DFT results

- freely suspended single-layer graphene, one impact of a neutral 50 eV Ar atom, incident at 55° from the normal, on a line that passes 1.92 Å from C at the top and 1.27 Å from C at the top, slab at 0 K, depths below the host's highest atom, negative above it: r2SCAN molecular dynamics (remark: one trajectory, not a mean) Ek(slab) after 126 fs 13.06 eV
- wurtzite aluminum nitride in P6₃mc, No. 186, complex formed by lithium replacing aluminum and a nitrogen vacancy, charge 0, spin 1/2, about Cs symmetry, nucleus: N with 4 Al at 1.85 to 1.91 Å, 1.85 Å from the atom with the most spin, mean of 2 alike, the higher in isotropic coupling's size of 2 such: DD-PBE0 on HSE06 geometries ¹⁴N Fermi contact hyperfine constant 6.32 MHz, ¹⁴N anisotropic hyperfine constant b (A∥ = a + 2b) 1.58 MHz, quadrupolar coupling constant CQ for nitrogen-14 0.33 MHz, N↑ − N↓ in the atom's Voronoi cell 0.032 electrons
- Zn and Sn co-doped wurtzite GaN (16.7% and 16.7% of cation sites, respectively), stress-free, one quasi-random Ga32Zn8Sn8N48 cell, uniform polarization reversal through the layered hexagonal structure: r2SCAN+rVV10 (remark: this method missed its lab check; real films switch at far lower fields) ideal coercive field from the steepest point of the switching energy profile, forward 32.4 MV/cm, backward intrinsic coercive field (maximum-slope estimate from the switching path) 32.1 MV/cm
- boron arsenide in F4̄3m, No. 216, in hydrostatic tension: HSE06 on r2SCAN geometries (remark: not checked against measurements) σ_ideal in hydrostatic tension (est. at r2SCAN ε_peak) 25.2 GPa
- bare Rh(111), reaction OMe* → H2C=O* + H* (ligand's decomposition on a metal; following MeOH → OMe* + H), 0.99 nm² cell: transition-state theory on RPBE//r2SCAN+rVV10 (remark: its electronic state is in doubt; r2SCAN+rVV10's magnetism here may be an artefact) lg(k/s⁻¹) at 100 °C 5.1, lg(k/s⁻¹) at 200 °C 6.7, lg(k/s⁻¹) at 300 °C 7.7, lg(k/s⁻¹) at 400 °C 8.5
- La,Sc-codoped polar orthorhombic (Pca2_1) ZrO₂ with La on 6.25% and Sc on 6.25% of the cation sites and compensating vacancies on 3.12% of the O sites, stress-free, one quasi-random Zr28La2Sc2O62 cell: HSE06 hybrid DFT (remark: not checked against measurements; a more distorted form of the stress-free polar phase is lower) a-axis lattice parameter 5.285 angstrom, lattice constant b 5.085 angstrom, unit-cell dimension along the c axis 5.139 angstrom
- α-In₂Se₃-prototype In₂S₃ bilayer (top layer fourfold side up, bottom layer fourfold side down) sliding from AbBcA BaCcB to AbBcA CbAaC, at -2% biaxial strain, sites lettered from the bottom, anions in capitals: DFT-LDA (remark: not checked against measurements; a layer's own planes slip at some shifts, so it may keep its form only by symmetry; a change to the β form may be easier than sliding) barrier to relative in-plane translation of the layers 19.10 meV per unit cell, sliding barrier per area ΔE/A 1.570 meV/Å²
- Ni(dmap)2 adsorbed on Ni/Si-terminated NiSi(111), dmap: 1-dimethylamino-2-propoxide: detailed balance with unit sticking on RPBE//rev-vdW-DF2 (remark: the same calculation in rev-vdW-DF2 missed its lab check on binding energies; some starts fell apart, so it may be short-lived) log10 of the rate constant for desorption in s⁻¹ at 200 °C -10.9, log10 of the rate constant for desorption in s⁻¹ at 300 °C -6.0, log10 of the rate constant for desorption in s⁻¹ at 400 °C -2.6
- zircon-type hafnium silicate, complex formed by aluminum replacing silicon and phosphorus replacing silicon, charge -1, spin 1/2, about C1 symmetry, nucleus: O with 1 P at 1.69 Å and 2 Hf at 2.11 to 2.17 Å, 1.69 Å from the atom with the most spin: HSE06 hybrid DFT (remark: this charge is never the stable one) ¹⁷O Fermi contact term -152 MHz, ¹⁷O anisotropic hfi parameter (A∥ − a)/2 -27.4 MHz, CQ(¹⁷O) -4.14 MHz, ηQ 0.55, N↑ − N↓ in the atom's Voronoi cell 0.172 electrons, site-projected net spin of s character (PAW sphere) 0.017 electrons
- amorphous In-Ga-Zn oxide (In:Ga:Zn = 5:1:6), O atom (bonded to 1 Ga and 2 Zn at 1.82 to 1.98 Å), defect-free, quenched sample 6: r2SCAN with semicore states (remark: such values missed their lab check; a learned potential made the glass) ¹⁷O C_Q 3.99 MHz
- A-lanthanum oxide, nickel replacing lanthanum, charge 0, spin 3/2, about C3v symmetry, nucleus: Ni with 4 O at 1.86 to 1.94 Å, part of the defect and with the most spin: r2SCAN on HSE06 geometries (remark: transition-metal guests' couplings missed their lab check; the orbital term is left out, and may be large) ⁶¹Ni anisotropic hyperfine interaction constant b (A∥ = a + 2b) 18.7 MHz
- MgO in Fm-3m, N on O's site next to N on O's site, charge -1, spin 1/2, about D2h symmetry, nucleus: O with 6 Mg at 2.05 to 2.16 Å, 3.02 Å from the atom with the most spin, mean of 4 alike: HSE06 hybrid DFT ¹⁷O Fermi contact term 3.60 MHz, ¹⁷O anisotropic hfi parameter (A∥ − a)/2 -0.31 MHz, CQ(¹⁷O) 0.57 MHz, ηQ 0.64, N↑ − N↓ in the atom's Voronoi cell -0.002 electrons, spin-up minus spin-down p occupation in the atom's PAW sphere -0.001 electrons
- B/P co-doped amorphous silica (3 B and 2 P per 14 Si, Si₂₈B₆P₄O₇₅ supercell), reaction B-O + CH3OH → B-OCH3 + H-O of one molecule with one B-O bond, lowest found in a search over such bonds: rev-vdW-DF2 on r2SCAN+rVV10 geometries (remark: the same calculation in r2SCAN+rVV10 missed its lab check on reaction energies; the glass is a bond-switching model) overall reaction energy from the free gas molecule and guest-free glass to the product (negative if downhill) -0.77 eV
- zinc-blende GaAs in F-43m, interstitial As, net spin 0 μB at charge +1 and 1 μB at charge 0, in a metastable form at charge 0: HSE06 hybrid DFT (remark: from an extrapolated curve; such values missed their lab check) Franck–Condon energy EFC in final charge state 0, from the ground-state geometry of initial charge state +1 0.59 eV
- regular Al-O bond near the interface of Al₂SiO₅ on GaN(0001), 1.4 Å into the amorphous Al2SiO5 from interface 1, the Ga face, (0001), of GaN against Al2SiO5, total charge 0, reaction: among the atoms of Al-O + HF, a step that breaks O-H, O-Al, O-Al, Al-F, Al-O and Al-F and forms O-H, Al-O, Al-F and Al-O: HSE06 hybrid DFT (remark: one path at one site in one model; an end point may not be fully relaxed; the path dips below its end; not checked against measurements) ΔE = E_final − E_initial 0.42 eV
- the reaction HCOOH* → COOH* + H* on Ir(111) precovered with 1.9 (Cp) per nm², 1.61 nm² cell: RPBE//rev-vdW-DF2 (remark: the layer has a lower arrangement that the search missed; the clean surface's cell may differ in width) ΔETS relative to the clean surface (gas-phase reference for both) -0.15 eV
- sphalerite (zinc sulfide), lead replacing zinc, net spin 0 μB at charge +2 and 1 μB at charge +1: HSE06 hybrid DFT (remark: such energies were too low in their lab check) vertical photoluminescence energy for electron capture at charge +2 2.12 eV, vertical absorption energy for exciting an electron from the defect at charge +1 to the conduction band 3.24 eV, vertical emission energy for radiative capture of a hole by the defect in charge state +1 0.14 eV, E_abs for hole photoemission to the valence band from q = +2 (vertical) 1.26 eV
- c-silicon, substitutional iridium atom, net spin 1 μB at charge 0 and 0 μB at charge -1: HSE06 hybrid DFT (remark: such values missed their lab check) Franck–Condon energy EFC in final charge state 0, from the ground-state geometry of initial charge state -1 0.15 eV, dimensionless Huang–Rhys coupling constant S for the defect relaxing in charge state 0 from its charge -1 geometry 8.8, effective vibrational energy ħΩ of the charge 0 state along the 0/-1 configuration coordinate 17 meV, Franck–Condon energy EFC in final charge state -1, from the ground-state geometry of initial charge state 0 0.16 eV, dimensionless Huang–Rhys coupling constant S for the defect relaxing in charge state -1 from its charge 0 geometry 9.3, effective vibrational energy ħΩ of the charge -1 state along the 0/-1 configuration coordinate 17 meV
- amorphous In-Ga-Zn oxide (In:Ga:Zn = 4:1:1), O atom (bonded to 5 In; 3.30 Å from the defect) at interstitial H (charge +1; as a hydroxyl; nearest metals Ga at 2.6 Å, In at 2.6 Å, In at 2.8 Å, In at 3.0 Å and In at 3.3 Å): HSE06 on r2SCAN geometries (remark: such values missed their lab check; a learned potential made the glass; the structure isn't a minimum in HSE06; includes a lasting rearrangement of the glass) ¹⁷O C_Q 1.72 MHz
- zirconia in P2₁/c, No. 14, baddeleyite structure, axes a < b < c, β = 99°: RPBE a-axis length 5.229 angstrom, lattice parameter b 5.270 angstrom, length of lattice vector c 5.431 angstrom, interaxial angle β 99.72 degrees [experiment: a = 5.147, b = 5.205, c = 5.319 Å (powder XRD, on the paper's own axes)]
- Ge on Si's site near the interface of SiO2 on Si0.75Ge0.25(001) strained to Si, 3.0 Å into the amorphous SiO2 from interface 1, at a site bonded to 4 O, Fermi level at the VBM of Si0.75Ge0.25, against Ge and Si: r2SCAN meta-GGA (remark: one site in one model; not checked against measurements) formation energy (q = 0) 3.84 eV
- surface reaction AlH(CH₃)₂(ads) + Ti(CH₃)Cl₃(ads) → AlH(CH₃)₂Cl(ads) + Ti(CH₃)Cl₂(ads) on Al-terminated Al₃Ti(110): harmonic transition-state theory on r2SCAN+rVV10//rev-vdW-DF2 (remark: the same calculation in rev-vdW-DF2 missed its lab check on barriers; may include the slab's own magnetism) log10 of the forward rate constant in site⁻¹ s⁻¹ at 200 °C and unit coverages 8.0, log10 of the forward rate constant in site⁻¹ s⁻¹ at 300 °C and unit coverages 8.9, log10 of the forward rate constant in site⁻¹ s⁻¹ at 400 °C and unit coverages 9.6, log10 kb (s⁻¹ per site, unit coverages) at 300 °C 10.0
- anti-aligned bilayer SnS₂ under interlayer sliding (initial stacking AbC AcB, final stacking AbC BaC), under a vertical pressure of 8 GPa, sites lettered from the bottom, anions in capitals: optB86b-vdW (remark: not checked against measurements) maximum interfacial shear stress between the sliding layers 1834 MPa
- intermediate in the aqueous oxidation of the Si-C bond of Si(OH)F2-CH2SiH3 (a cluster model of SiC or SiCO) by H2SO5, 3 further explicit waters, etchant at 1 mol/L, its parts already together, multistep oxidation; at this point: adduct: ωB97M-V/SMD//B3LYP-D4 Wiberg bond index of the Si–C bond to the leaving group 0.77, charge of the central Si in Knizia's intrinsic atomic orbital scheme 1.88 e, IAO partial charge of the leaving carbon atom -1.13 e
- monoclinic hafnium oxide, complex formed by indium replacing hafnium and niobium replacing hafnium, net spin 1 μB at charge -1 and 2 μB at charge -2, in a metastable form at charge -1: DD-r2SCAN (remark: the pair isn't bound at some charges; such values missed their lab check) vertical photoluminescence energy for electron capture at charge -1 0.53 eV, vertical absorption energy for exciting an electron from the defect at charge -2 to the conduction band 2.42 eV
- indium gallium oxide (amorphous, 1 In per 2 Ga), O atom (neighbours Ga at 1.84 Å (which has 4 O), Ga at 1.89 Å (5 O), Ga at 2.11 Å (5 O)), defect-free, quenched sample 7, 1 eV broadening, energy scale calibrated to ZnO's measured peak: r2SCAN with half a core hole (remark: such values missed their lab check; a learned potential made the glass) O K-edge onset energy (σ = 0.25 Mb) 532.68 eV, absorption-weighted mean photon energy ⟨E⟩ at the O K edge from 528 to 548 eV 539.20 eV, oxygen K-edge absorption peak energy (1st of 3 peaks) 537.8 eV, O K-edge XAS peak position (peak 2 of 3) 539.6 eV, energy of the 3rd of 3 absorption maxima at the oxygen K edge 545.8 eV
- cubic indium arsenide in F4̄3m, No. 216, bromine replacing arsenic, charge +2, no free-carrier scattering, 1e20 defects/cm³: HSE06 (partly with r2SCAN force constants) + T-matrix and Boltzmann transport (remark: the same calculation in r2SCAN missed its lab check on dopants that give free carriers) LTC at 300 K with the defect modelled solely by its mass difference ΔM 27.2 W/m·K
- added Ni atom in a-TiSi₂O₆, charge 0, mean over cells: r2SCAN+rVV10 on r2SCAN geometries (remark: not checked against measurements; a learned potential made the glass; an electronic state is unsure) activation barrier for moving 10 Å from the ground-state site 1.48 eV
- gas-phase formation of WO(CH₃CH₂O)Cl₃ and HCl from WOCl₄ and CH₃CH₂OH by protonolysis: transition-state theory with Eckart tunneling on ωB97M-V//ωB97X-D3(BJ) (remark: this method missed its lab check on rates; overstated, as the saddle lies below the reactants) log₁₀ reaction probability per collision (100 °C, high-pressure limit) -4.2, log₁₀ reaction probability per collision (200 °C, high-pressure limit) -4.5, log₁₀ reaction probability per collision (300 °C, high-pressure limit) -4.6, log₁₀ reaction probability per collision (400 °C, high-pressure limit) -4.7
- (Na, Y) co-doped layered hexagonal ZnO with 16.7% Na and 16.7% Y on the cation sites, layers held flat, stress-free, one quasi-random Zn32Na8Y8O48 cell: r2SCAN+rVV10 (remark: not checked against measurements) a-axis lattice parameter 3.545 angstrom, unit-cell dimension along the c axis 4.537 angstrom
- Si3N4 on the polar faces of Al0.25Ga0.75N, N atom (bonded to 2 Si at 1.73 to 1.74 Å and 1 Ga at 1.88 Å; 0.0 Å from the defect's centre; 1.1 Å into the amorphous Si3N4 from the interface at the metal face (0001) of Al0.25Ga0.75N) at an N dangling bond (backed by two Si and one Ga) (charge -1; 1.1 Å into the amorphous Si3N4 from the interface at the metal face (0001) of Al0.25Ga0.75N) in a stack: r2SCAN ΔSCF on HSE06 geometries (remark: atoms' shifts narrowly missed their lab check; one small model of the interface; includes this model's interface dipole) N 1s XPS peak shift towards higher binding energy from the mean peak position inside defect-free Al₀.₂₅Ga₀.₇₅N -1.48 eV
- 2H-MoTe₂ (space group P63/mmc) with Nb replacing 4.17% of the Mo atoms (5.4×10²⁰ cm⁻³), bulk layered crystal, periodic array of neutral dopants, at the undoped r2SCAN+rVV10 lattice, no spin-orbit coupling: r2SCAN on r2SCAN+rVV10 geometries (remark: not checked against measurements; the sampled k-points may miss some valleys) Fermi energy measured down from the top of the valence band in the dopant-free host with as many holes and a uniform neutralizing background 0.138 eV